DFT results

Within HSE06, LiSi<sub>3</sub>As<sub>3</sub> (C2/m) (temperature: 300) is found to have a lattice thermal conductivity along the most conductive direction at 300 K from the Boltzmann transport equation with HSE06 of 18.73 W/(m K), a mean phonon thermal conductivity κ<sub>ph</sub> at 300 K for isotopically pure material (Boltzmann transport, HSE06) of 9.16 W/(m K), a four-phonon scattering rate normalized to the total rate for heat-carrying phonons at 300 K (BTE at the HSE06 level) of 16.9 %, a thermal-conductivity-weighted median phonon mean free path at 300 K from HSE06 BTE calculations of 103.0 nm, a κ<sub>lat</sub> (a axis, 300 K, HSE06 BTE) of 3.20 W/(m K) and a lattice thermal conductivity along the b axis at 300 K from the Boltzmann transport equation with HSE06 of 18.73 W/(m K).
Within HSE06, BaZn<sub>2</sub>P<sub>2</sub> (P-3m1) is found to have a calculated band gap of 1.21 eV.
Within Boltzmann equation in PET-OMat, on a structure that the potential relaxed and DFT didn't, BeFeAlO<sub>4</sub> (Pnma) (temperature: 300) is found to have a coherence fraction κ<sub>C</sub>/κ<sub>L</sub> at 300 K (MLIP, BTE) of 3.31 %, a proportion of heat-carrying phonon scattering due to 4-phonon interactions at 300 K (Peierls-Boltzmann equation, machine-learning force field) of 2.6 %, a thermal-conductivity-weighted median phonon mean free path at 300 K from the BTE with a machine-learning interatomic potential of 48.9 nm, a 300 K lattice thermal conductivity (LTC) along a from the Peierls–Boltzmann equation using a machine-learned potential of 11.83 W/(m K), a lattice thermal conductivity along the b axis at 300 K from the Boltzmann transport equation with a machine-learning potential of 17.91 W/(m K) and a MLIP-based BTE lattice thermal conductivity along c at 300 K of 18.73 W/(m K).
PtSiS3 (C2/m) (wavelength: 355, thickness: 2000, diameter: 50, bias: 3, gap: HSE06, bands: semilocal, electron mobility: 300) was studied in AMSET (on r2SCAN's bands) (remark: with an input set by hand), where its μ<sub>p</sub> in the photodiode equals 34.5 cm² V⁻¹ s⁻¹.
Within r2SCAN+rVV10, LiPo<sub>4</sub>Te<sub>3</sub> (Immm) is found to have an atomic volume of 33.3 A^3/atom.
Within r²SCAN, the (111) surface of Ta7Sb (F4132) is found to have a WF of 3.87 eV.
K<sub>3</sub>LiIn<sub>4</sub>Se<sub>8</sub> (C2) was studied in a learned potential, harmonic, on a structure that the potential relaxed and DFT didn't, where its minimum optical mode frequency at Γ from a machine-learning force field (MLFF, imaginary modes negative) equals -73 cm-1, its ML-potential frequency of the top Gamma-point phonon excluding the LO shift equals 279 cm-1, its MLIP-predicted frequency of the softest cell-doubling mode (negative for an unstable mode) equals -64 cm-1, its frequency of the most unstable phonon mode with a machine-learned interatomic potential (negative, or 0 if all modes are stable) equals -73 cm-1 and its phonon ω<sub>max</sub> (MLIP) equals 297 cm-1.
FeBe<sub>4</sub>B (R3m) was studied in r²SCAN, where its heat of formation equals -0.08 eV/atom.
Cu<sub>2</sub>GeO<sub>3</sub> (Cmc2<sub>1</sub>) was studied in PBEsol, where its density ρ equals 5.51 g/cm³ and its decomposition energy ΔE<sub>d</sub> (compound minus competing phases) equals 170 meV per atom.
Within rev-vdW-DF2, Bi<sub>7</sub>Te<sub>10</sub>I (P3m1) is found to have a heat of formation of -0.24 eV/atom.
Within r2SCAN+rVV10, the (110) surface plane of LiAgGa<sub>2</sub>S<sub>4</sub> (I-4) is found to have a γ<sub>surf</sub> of 0.65 J m⁻².
Within Boltzmann transport at a constant relaxation time (r2SCAN's bands fitted to HSE06's, with spin-orbit coupling), Cs<sub>2</sub>NiTe<sub>2</sub> (Pbam) (temperature: 600, bands: hse06, doping: 21) is found to have a Seebeck coefficient at 600 K and a hole concentration of 10²¹ cm⁻³ in the constant relaxation time approximation of 99 μV/K, an inertial (conductivity) effective mass at 10²¹ holes/cm³ and 600 K of 2.71 m₀, a hole complexity factor at 600 K and p = 10²¹ cm⁻³ of 0.5, a power factor S²σ at optimal hole doping at 600 K for a relaxation time of 10 fs of 11.2 μW/(cm K²), a (S²σ)_max for hole doping along the highest-PF axis (CRTA, τ = 10 fs, T = 600 K) of 41.3 μW/(cm K²) and a p-type power factor anisotropy at 600 K (best-axis peak over worst-axis value at the same doping) of 555.9.
BiInS<sub>3</sub> (Pnma) was studied in HSE06, where its calculated direct gap E<sub>g</sub>^dir equals 2.49 eV. When BiInS3 (Pnma) is measured, the band gap is 1.3 eV (film, 500 nm, optical absorption).
Within r²SCAN, the (0001) surface plane of AlTaN<sub>2</sub> (P6<sub>3</sub>/mmc) is found to have a γ<sub>surf</sub> of 3.09 J m⁻².
Within PBEsol, Nb<sub>4</sub>CP<sub>3</sub> (P6<sub>3</sub>/mmc) is found to have a shear elastic modulus of 144 GPa and a Young's modulus of 355 GPa.
Within r²SCAN, magnesium nitride (R-3c) is found to have an atomic volume of 12.0 A^3/atom.